orthorhombic ordered Mg0.25Zn0.75Se0.5Te0.5 in Cmm2 by GW (G₀W₀@HSE06) -> computed lowest direct bandgap 2.548 eV
Al4As3Sb in R3m, +1% uniaxial strain along [0001] by r²SCAN -> computed lowest direct bandgap 1.151 eV
Cd5Mg2Te7 in R3m by LDA -> computed lowest direct bandgap 0.821 eV
triclinic C17H10N5O8Se4 in P-1, in the unit cell of C17H10N5O8S4 by DD-r2SCANH (remark: doubtful: the k-mesh, or the interpolation on it, may be too coarse) -> computed lowest direct bandgap 1.573 eV
monoclinic C24H20O4 in P21/c, at 4 GPa by non-SCC DFTB+LJ (tight binding) -> computed lowest direct bandgap 0.596 eV
rhombohedral AlLuH6 in R-3m by HSE06 -> computed lowest direct bandgap 3.804 eV
tetragonal Cu2PbO2 in I41/amd by PBEsol -> computed lowest direct bandgap 0.998 eV [measured: Cu2PbO2 (C2/c): band gap = 1.7 eV (powder, optical measurement)]
Cd2Ti2SnO8 in C2/m by HSE06 -> computed lowest direct bandgap 4.512 eV
orthorhombic ordered In0.4Al0.6P0.2As0.8 in Imm2 by PBEsol -> computed lowest direct bandgap 0.998 eV
Cs2TlCl5 in I4mm, +1.5% uniaxial strain along [110] by PBEsol -> computed lowest direct bandgap 2.379 eV
orthorhombic ordered Al0.25In0.75N in Amm2 by HSE06 -> computed lowest direct bandgap 1.464 eV, hole effective mass (harmonic mean over directions) 0.558 mₑ
Mg3Cd3S4Se2 in P3m1, -3% biaxial strain in the (0001) plane by M08-HX -> computed lowest direct bandgap 4.399 eV
Ba2AlNbO6 in Fm-3m, +2% biaxial strain in the (111) plane by DD-r2SCANH -> computed lowest direct bandgap 5.084 eV
triclinic C10HgMn2O10 in P-1 by SCAN+rVV10 -> computed lowest direct bandgap 3.146 eV
rhombohedral SrRa4Te5 in R-3m by PBEsol -> computed lowest direct bandgap 1.948 eV
rhombohedral B5P2Bi2Sb in R3m, (11-20)-plane biaxial strain: -3.6% by HSE06 (remark: doubtful: the gap is so narrow that the bands may be crossed or inverted) -> computed lowest direct bandgap 0.851 eV
cubic CdBe3S4 in P-43m, in the unit cell of Be3ZnS4 by DD-r2SCANH -> computed lowest direct bandgap 4.492 eV
InGa2AlP4 in P-42m by r²SCAN -> computed lowest direct bandgap 1.784 eV
monoclinic CdSbO2F in P21/m by HSE06+D3 -> computed lowest direct bandgap 3.176 eV, hole effective mass (harmonic mean over directions) 0.809 mₑ
orthorhombic MgSrSi in Pnma, -1% uniaxial strain parallel to [100] by revM11 (remark: doubtful) -> computed lowest direct bandgap 4.237 eV
Al5PAs3Sb in Imm2 by PBEsol -> computed lowest direct bandgap 1.043 eV
monoclinic Pb2BaCs2Te4 in C2/m, under +1.2% shear between [001] and [010] by evGW0@r2SCAN -> computed lowest direct bandgap 1.635 eV
tetragonal carbon bisulfide in P42/mnm, (001)-plane biaxial strain: +0.75% by DD-RSH-CAM -> computed lowest direct bandgap 5.946 eV
tetragonal AuLiRb2H6 in I4/mmm, ε = +1% along [100], all other strain components zero by PBEsol -> computed lowest direct bandgap 2.486 eV
InGaB2N4 in I-42m by HSE06 -> computed lowest direct bandgap 3.415 eV, Voigt–Reuss–Hill shear modulus 148.9 GPa, isotropic Young's modulus in the Voigt–Reuss–Hill (VRH) scheme 372.8 GPa, elastic constant C11 374.9 GPa, elastic constant C12 172.9 GPa, elastic constant C13 172.8 GPa
rhombohedral Rh3Li2NaS6 in R-3 by vdW-DF-cx -> computed lowest direct bandgap 1.028 eV
monoclinic ordered Ga0.2Al0.8P0.4Sb0.5As0.1 in C2, (001)-plane biaxial strain: +2% by MS-PBEl -> computed lowest direct bandgap 0.977 eV
orthorhombic ordered Cd0.5Zn0.5S in Pna21 by HSE06 -> computed lowest direct bandgap 2.679 eV
trigonal ZnCd2Mg3Se6 in P3m1 by LDA -> computed lowest direct bandgap 1.070 eV
triclinic C9H5N in P-1, (001)-plane biaxial strain: -0.75% by LDA -> computed lowest direct bandgap 2.877 eV
monoclinic AlScLu2O6 in C2/m by WC -> computed lowest direct bandgap 3.804 eV
orthorhombic ZrSeTe in I212121, -0.5% uniaxial strain parallel to [010] by GW (G₀W₀@HSE06) -> computed lowest direct bandgap 2.631 eV, median ħω of optical transitions 5.067 eV